Crystal	Space group	Case	Theory	Remark	Result	expt.
Ni4AsN7	R3	-	vdW-DF-C09	doubtful: it includes the strain energy of another functional's geometry	energy of formation 0.09 eV/atom	-
Nb3VTe8	P-6m2	-	r2SCAN+D3(BJ)	-	net moment 0.30 μB/atom	-
Ga4AlPN6	R3	same cell size and shape as Ga4AlBN6	HLE17	doubtful	hole mass (harmonic mean over directions) 1.757 m_e	-
Ag2SiTe3	Imm2	+1.5% uniaxial deformation along [100]	HSEsol	-	calculated band gap 0.00 eV	-
ZnO	P3m1	+2.4% uniaxial strain along [11-20], other dimensions held	r2SCAN meta-GGA	-	onset of strong absorption (10 per μm) 2.983 eV; reflectance at 589 nm 12.71 %; refractive index at 589 nm 2.049; extinction coefficient at 589 nm 0.305; refractive index at 193 nm 2.018; extinction coefficient at 193 nm 0.433	unstrained ZnO (zincite, P63mc): refractive index = 2.013 (at 589 nm)
Zr6CSn	R-3	-	r2SCAN+SOC	-	density of states within about 0.2 eV of the Fermi level 0.840 states/eV per atom	-
MgS2	Pa-3	-	DFT (PBEsol)	-	calculated smallest direct gap 2.507 eV	-
MgMn2Hg2Te5	Cm	same cell size and shape as MgCd2Hg2Te5	WC	-	largest spin moment on one atom 4.546 μB	-
Al5SiS4	I4/m	at 8 GPa	DFT-LDA	-	density of states within about 0.2 eV of the Fermi level 0.256 states/eV per atom	-
VCo2Al	P4/mmm	-	MACE-MPA-0 (machine-learned potential)	-	energy of formation -0.36 eV/atom	-
Zr6Al2PN	C2/m	-	r2SCAN meta-GGA	-	energy of formation -0.96 eV/atom	-
CS2	Pa-3	at 2 GPa	OFR2	doubtful: it includes the strain energy of another functional's geometry	enthalpy relative to the P42/mnm structure -12.62 meV/atom	-
Pd2Pt2Ni3	Cmmm	-	MACE-MPA-0 (machine-learned potential)	-	lowest optical phonon at the zone centre (negative if imaginary) -35.23 cm⁻¹	-
Mn2SeTe	Pmmn	+1% biaxial strain in the (001) plane	DFT (PBEsol)	not the ground state	net moment 2.12 μB/atom	-
Li4OBr2	I4/mmm	biaxially strained by -1% in the (110) plane	HSE06 hybrid DFT	-	calculated band gap 6.13 eV	-
Ag2HgSiS4	Pmn21	biaxially strained by -1.5% in the (001) plane	r2SCAN meta-GGA	-	median energy of the optical transitions 5.584 eV; energy relative to the unstrained cell 2.711 meV/atom; mean in-plane stress, positive in tension -1.230 GPa	-
CaCrO3	Pm-3m	-	r2SCAN meta-GGA	not the ground state	volume 10.6 Å³/atom	-
Mn2HgS2Te	Imm2	-	DFT (PBEsol)	not the ground state	elastic Debye temperature 180.1 K	-
KLaSn2O6	P4/mmm	-2.4% uniaxial deformation along [100]	DFT (PBEsol)	doubtful	hole mass (harmonic mean over directions) 2.892 m_e	-
C6H6N2O4Se	Cc	-	rVV10	-	energy of formation -0.14 eV/atom	-
MoRhCo6	P4/mmm	-	PBEsol+DMFT	-	largest lasting moment of a d shell in the paramagnet 0.629 μB; largest instantaneous moment of a d shell 1.759 μB; mass enhancement of the quasiparticles 1.701	-
Co3Ni2AgIn2	R3m	-	r2SCAN+rVV10	doubtful: it includes the strain energy of another functional's geometry	energy of formation 0.21 eV/atom	-
LaCoGe	P4/nmm	-	DFT-LDA	-	volume 19.2 Å³/atom	volume = 20.60 Å³/atom (diffraction)
Lu2ZnGe2	Immm	-	DFT (PBEsol)	without LO-TO splitting	top optical phonon 217 cm-1	-